We ran PBE on a 2D form of hafnium diselenide (under -0.8% of biaxial strain in its plane) and found that its ionisation energy is 5.3 eV.
We ran LDA on NbMoW2S3Se5 (space group Pm) and found that its E_f is -0.8 eV/atom.
We ran LAK on neutral interstitial N in Pt4GeSi3 (space group Pmc21) (32-atom cell) and found that its average DOS within approximately ±0.4 eV of the Fermi level is 0.215 states/eV per atom.
When a (010)-oriented surface of FeB-type zirconium monosilicide (7.6 Å film) is calculated with PET-OMat-S (machine-learned potential), the surface energy is 1.8 J m-2.
When a neutral As-on-Ga antisite in GaAlNAs (space group P3m1) (36-atom cell) is calculated with PBEsol, the largest atomic shift in the host crystal is 0.430 Å.
We ran PBE on a (11-20)-oriented surface of HfNbAlC (space group P-3m1) (4.8 Å film) and found that its surface energy is 2.4 J m-2.
We ran PBE on C replacing N in tungsten dinitride (space group Fd-3m) (1 in 16) and found that its computed energy separation between the highest filled and lowest empty states is 0.000 eV.
We ran r²SCAN on a (110)-oriented surface of RuIr (space group P4/mmm) (11.4 Å film) (remark: doubtful: it includes the strain energy of another functional's geometry) and found that its surface energy is 3.3 J m-2.
We ran PBE+rVV10L on Hf3ZrC4 (space group Pm-3m) and found that its average DOS within approximately ±0.4 eV of the Fermi level is 0.148 states/eV per atom and its alloy formation enthalpy from the Fm-3m parent compounds HfC and ZrC is 3.044 meV/atom.
When a (110)-oriented surface of MnZn (space group Pm-3m) (10.4 Å film) is calculated with LDA (VWN), the average DOS within approximately ±0.2 eV of the Fermi level is 0.850 states/eV per atom, the spin polarization around the Fermi energy is -58.90 % and the largest atomic spin magnetic moment is 3.220 μB.
We ran r²SCAN on a neutral Mg vacancy (site 2 of 2) in Mg3CdF8 (space group P2/m) (24-atom cell) and found that its net magnetic moment of the simulation cell (spin only) is 1.996 μB and its largest atomic spin magnetic moment is 0.423 μB.
We ran PBE on a (110)-oriented surface of HfZrZn (space group I4mm) (4.5 Å film) and found that its average DOS within approximately ±0.2 eV of the Fermi level is 1.535 states/eV per atom.
We ran PBE on Mg3CdO4 (space group C2/m) and found that its cell volume per atom is 11 Å^3/atom.
We ran PBEsol on Ga replacing Pt in vacancy-ordered double perovskite cesium platinum iodide (1 in 4) (remark: doubtful) and found that its computed widest band gap in the vicinity of the Fermi level is 0.226 eV. Measurements on undoped Cs2PtI6 (Fm-3m) find a band gap of 1.3 eV (powder, experimental gap).
We ran r²SCAN on a (100)-oriented surface of Mg4ZnS5 (space group C2/m) (10.6 Å film) (remark: doubtful: it includes the strain energy of another functional's geometry) and found that its surface energy is 1.2 J m-2.
We ran PBEsol on the neutral Nb vacancy in niobium oxyphosphate (space group P4/nmm) (28-atom cell) and found that its average outward movement of the atoms coordinating the defect site is 0.037 Å and its largest atomic shift in the host crystal is 0.193 Å.